DFT results

YRh2GaSi (P4/nmm), (100) facet, slab thickness = 4.1 Å
functional: HSE06
calculated E_g: 0.0 eV

half-Heusler ScNiSb (F-43m), (110) surface, 10.7 Å film
functional: HSE06
calculated E_g: 0.3 eV
experiment: bulk ScNiSb (F-43m): band gap = 0.38 eV (Arrhenius fit of resistivity)

Rb2LaOsO6 (Fm-3m), (110) facet, slab thickness = 9.0 Å
functional: HSE06
calculated E_g: 0.0 eV

RbY2TlS4 (P-6m2), (11-20) facet, slab thickness = 10.0 Å
functional: HISS
calculated E_g: 3.2 eV

PtSnWS6 (C2)
functional: HSE06
calculated E_g: 0.5 eV

Sc3Hf2N4 (C2/m), (001) facet, slab thickness = 20.2 Å
functional: r2SCAN+SOC
calculated E_g: 0.0 eV

Ag7Au2 (C2/m)
functional: r2SCAN
calculated E_g: 0.0 eV

WO2 (Fm-3m), (111) facet, slab thickness = 14.1 Å
functional: optB86b-vdW
calculated E_g: 0.0 eV

GaAl2As2Sb (Imm2), (010) surface, 6.2 Å film
functional: HSE12s
calculated E_g: 0.4 eV

Fe5WSi4 (P4/mmm)
functional: HSE06
calculated E_g: 0.0 eV

UPtGe (Imm2)
functional: PBEsol
calculated E_g: 0.0 eV

LaPTe, (010) film, about 8 Å thick (on the ordered crystal's own axes), with S for the outermost Te
functional: HSE06
calculated E_g: 0.4 eV

CaVGe3 (P63/mmc), (10-10) facet, slab thickness = 10.6 Å
functional: LDA
calculated E_g: 0.0 eV

HgTlCl (P4/nmm), (100) facet, slab thickness = 6.5 Å
functional: HSE06
calculated E_g: 2.5 eV

PbCdBr2I2 (C2/m), atomically thin sheet, N = 2 layers
functional: PBEsol+D3(BJ)
calculated E_g: 2.7 eV

Y2NiPdSi (Cm)
functional: PBEsol
calculated E_g: 0.0 eV

Sc2CrC2 (C2/m), (001) facet, slab thickness = 11.0 Å
functional: HSE06
calculated E_g: 0.0 eV

WP4 (C2/c), (001) facet, slab thickness = 8.1 Å
functional: HSE06
calculated E_g: 0.0 eV

ordered SnSe0.25S0.75 (Cm)
functional: r2SCAN+rVV10
calculated E_g: 0.4 eV
experiment: SnSe0.25S0.75 (alloy, orthorhombic, Pnma): smallest direct gap = 1.2 eV (film, UV-Vis transmission)

NbCo3Al2 (P4/mmm)
functional: LDA
calculated E_g: 0.0 eV

V3Mo (Immm), (100) surface, 9.0 Å film
functional: SOGGA
calculated E_g: 0.0 eV

SrMoNiP2 (I-4m2), (100) facet, slab thickness = 3.9 Å
functional: TM
calculated E_g: 0.0 eV

TiV2Ru (F-43m), (110) surface, 4.2 Å film
functional: r2SCAN+SOC
calculated E_g: 0.0 eV

Fe4Ni3 (R3m)
functional: LDA
calculated E_g: 0.0 eV

Hf3Au5 (P4/mmm)
functional: r2SCAN+rVV10
calculated E_g: 0.0 eV

Cu2InS3 (Cm)
functional: BEEF-vdW
calculated E_g: 0.0 eV

orthorhombic FeS2
functional: r2SCAN
calculated E_g: 1.3 eV

Ta3W4Mo (P4/mmm), (110) facet, slab thickness = 9.0 Å
functional: r2SCAN+SOC
calculated E_g: 0.0 eV

ordered In0.8Ga0.2As0.2Sb0.8 (Imm2), (100) facet, slab thickness = 9.0 Å
functional: LDA
calculated E_g: 0.5 eV

MgZrN2, (001) film, about 11 Å thick ({11-20} on the underlying hexagonal axes), with Cu for the outermost Mg
functional: HSEsol
calculated E_g: 0.0 eV

corundum-type In2O3 (R-3c)
functional: HSEsol
calculated E_g: 2.6 eV
experiment: optical gap = 3.7 eV (corundum (α))

AlB2, slab cut parallel to the (10-11) plane, thickness of about 10 Å, with substitution of the outermost Al by Mn
functional: HSE06
calculated E_g: 0.0 eV